At the PET-OMAD-S (machine-learned potential) level, t-hafnium oxide (remark: without LO-TO splitting) shows a highest zone-center phonon frequency of 654 cm-1. When HfO2 (P21/c) is measured, the highest zone-centre phonon is 773 cm⁻¹ (Raman scattering).
According to GGA-PBE, Mn3S4 (space group Fd-3m) (+3.6% biaxial strain in the (111) plane) has a lattice constant a of 10.15 Å, a density of 3.734 g/cm³, a mean distance to the nearest neighbour of 2.379 Å, a shortest distance from S to its first shell of neighbours of 2.332 Å and a longest distance from S to its first shell of neighbours of 2.469 Å.
According to GGA-PBE, hexagonal LiPbSi (space group P6₃/mmc, #194) has a formation energy of 0.15 eV/atom.
According to PET-OMat-S+D3(BJ) (machine-learned potential), AlSc2N3 (space group P-3m1) has a volume of 10.2 Å³/atom.
At the GGA-PBEsol level, tetragonal BaCoPtAs₂ (space group I4̄m2, #119) (remark: not the ground state) shows a volume of 20.5 Å³/atom.
At the MACE-MPA-0 (machine-learned potential) level, LiBiHf2O6 (space group Fm-3m) shows a formation energy of -2.65 eV/atom.
At the SevenNet-0 (machine-learned potential) level, Sr2FeTaO6 (space group P4/mmm) (+1.6% uniaxial strain along [100]) shows an energy relative to the unstrained cell of 2.687 meV/atom and a uniaxial stress, positive in tension of 4.039 GPa.
According to r2SCAN+rVV10, tetragonal SnSiS₄ (space group P4̄m2, #115) (remark: without LO-TO splitting) has a highest zone-center phonon frequency of 587 cm-1.
According to r²SCAN, rhombohedral In₂NAs (space group R3m, #160) (-3% (0001) biaxial strain, out-of-plane dimension fixed) has a density of states within about 0.2 eV of the Fermi level of 0.157 states/eV per atom, a mean Fermi velocity of 4.249 10⁵ m/s, an energy relative to the unstrained cell of 22.51 meV/atom and a mean in-plane stress, positive in tension of -6.037 GPa.
According to GGA-PBE, HfTa3C4 (space group Pm-3m) (at 5 GPa) has a volume of 11.3 Å³/atom.
At the GFN1-xTB (tight binding) level, tetragonal Al₅P₃As₂ (space group I4̄m2, #119) shows an elastic constant C44 of 45.02 GPa, a Poisson's ratio (Hill average) of 0.286, a Vickers hardness (empirical estimate) of 5.191 GPa, a longitudinal speed of sound in a polycrystal of 6.266 km/s, a transverse speed of sound in a polycrystal of 3.430 km/s and an elastic Debye temperature of 409.7 K.
At the GGA-PBEsol level, BiSbTe3 (space group Immm) shows a density of states within about 0.2 eV of the Fermi level of 0.632 states/eV per atom.
According to SevenNet-l3i5 (machine-learned potential), cubic barium zirconate (initial space group P4mm) has a volume of 15.4 Å³/atom. In experiments on BaZrO3 (Pm-3m), the volume is 14.73 Å³/atom (diffraction).
At the PBE+D3 level, a 2D sheet of gallium selenide (GaSe) shows a computed band gap of 1.90 eV.
At the r²SCAN level, Sc2O3 (space group C2/m) (-3.6% uniaxial strain along [001], other dimensions held) shows a hole mass (harmonic mean over directions) of 2.228 m_e and a uniaxial stress, positive in tension of -10.88 GPa.
According to GGA-PBEsol, AlB2-type tantalum diboride (+1.5% (0001) biaxial strain, out-of-plane dimension fixed) (remark: without LO-TO splitting) has a highest zone-center phonon frequency of 758 cm-1.